DFT results

Calculations on SnSi₄C₅ (space group Cm) (-1% uniaxial strain along [010]) with optB88-vdW yield a theoretical direct gap Eg,dir of 1.399 eV.

Calculations on NbCl₂Br₂ (space group Cm) (at 3 GPa) with vdW-DF2 yield an atomic volume of 26 Å³/atom.

Calculations on TaNbW2S8 (space group Pmm2) (+4.5% biaxial strain in the (010) plane) with LDA (remark: doubtful) yield a D(E) averaged from about 0.4 eV below to about 0.4 eV above EF of 0.394 states/eV per atom.

With r²SCAN, we obtain for WNb (space group Pm-3m) an atomic volume of 17 Å³/atom.

With PET-OMat-S (machine-learned potential), we obtain for Ga₃NAs₂ (space group I4̄m2) a second-order elastic constant C44 of 57.48 GPa, a Poisson's ratio (Voigt–Reuss–Hill average) of 0.244, a hardness (Vickers, empirical estimate) of 7.297 GPa, a polycrystalline longitudinal sound velocity of 5.146 km/s, a transverse elastic wave velocity in the polycrystal of 2.993 km/s and a θD^el of 369.6 K.

Calculations on NbTaCo₄ (space group F4̄3m) with SevenNet-0 (machine-learned potential) yield a lowest zone-center optical phonon frequency (negative if imaginary) of 56.95 cm-1.

With GGA-PBEsol, we obtain for SnO₂ (space group P4₂/nmc) (on the lattice of ZrO2) a second-order elastic constant C11 of 297.3 GPa, a second-order elastic constant C12 of 258.5 GPa, a second-order elastic constant C13 of 85.82 GPa, a second-order elastic constant C33 of 301.7 GPa and a second-order elastic constant C44 of -5.45 GPa.

With MACE-MPA-0 (machine-learned potential), we obtain for LuYTi₂O₆ (space group P4/mmm) an atomic volume of 12 Å³/atom.

With MACE-MPA-0+D3(BJ) (machine-learned potential), we obtain for Ga₄AlAs₅ (space group I4̄m2) a θD^el of 317.8 K.

In experiments on unstrained TiB2 (P6/mmm), the volume is 8.55 Å³/atom (diffraction). Calculations on hexagonal TiB₂ (-3% biaxial strain in the (11-20) plane) with r²SCAN yield an atomic volume of 8 Å³/atom.

With GGA-PBEsol, we obtain for GeWO₅ (space group I4mm) (on the lattice of SnWO5) a theoretical Eg of 1.0 eV.

With HSE06@PBE, we obtain for a 2D sheet of Pb₃GeSe₄ (remark: doubtful) a CBM depth below vacuum of 2.8 eV.

In the lab, ZrGeO4 (I41/a) shows a volume of 10.41 Å³/atom (diffraction). With LDA, we obtain for ZrGeO₄ (space group I4̄m2) an atomic volume of 12 Å³/atom.

Calculations on MoTiS₄ (space group P3̄m1) (+3% biaxial strain in the (0001) plane) with PBE+D3(BJ) yield a total energy per atom referenced to zero strain of 21.87 meV per atom and an average in-plane normal stress (+ tensile, − compressive) of 6.529 GPa.

As measured, unstrained Si3N4 (P63/m) has a volume of 10.40 Å³/atom (295 K, diffraction). Calculations on β-Si₃N₄ (space group P6₃/m) (+1% uniaxial strain along [0001]) with PET-OMat-S (machine-learned potential) yield an atomic volume of 11 Å³/atom.

With PET-OMat-S (machine-learned potential), we obtain for MnFe₃Pt₄ (space group I4/mmm) (remark: not the ground state) an incompressibility of 174 GPa.

In experiments on unstrained Si (open-framework Si24, Cmcm), the band gap is 1.3 eV (quasidirect). With GGA-PBE, we obtain for open-framework Si (Si24) (+1.5% biaxial strain in the (100) plane) a theoretical Eg of 0.5 eV.

Calculations on Ca₂ScVO₆ (space group I4/m) with GGA-PBE (remark: doubtful) yield a hole effective mass (harmonic mean over directions) of 2.239 m0.

With r²SCAN, we obtain for a 2D sheet of P a theoretical direct gap Eg,dir of 1.087 eV.

As measured, ZrFe2 (Fd-3m) has an ordered moment of 2.11 μB (single crystal, for Fe, 4.2 K, polarized and unpolarized neutron diffraction). Calculations on MgCu2-type ZrFe₂ with r²SCAN yield a D(E) averaged from about 0.2 eV below to about 0.2 eV above EF of 0.578 states/eV per atom, a spin polarization near the Fermi level of 4.90 % and a largest single-site spin moment (m_max) of 2.440 μB.

With r2SCAN+SOC, we obtain for PbZrO₃ (space group Pm3̄m) a conduction-band effective mass of 0.30 m0.

Calculations on HfZrSi2O8 (space group P2/m) (on the lattice of HfZrTi2O8) with GGA-PBE yield an average distance from each atom to its closest neighbor of 1.981 Å and an average of the 8 shortest interatomic distances from the Si site of 2.103 Å.

With GGA-PBEsol, we obtain for a 2D sheet of GaN an average distance from each atom to its closest neighbor of 1.836 Å, a distance between the outermost atomic planes of 0.000 Å, a lattice parameter along the a axis of 3.180 Å and an average of the 3 shortest interatomic distances from the Ga site of 1.836 Å.

With LDA, we obtain for Zn3SSeTe (space group P3m1) a theoretical Eg of 0.4 eV.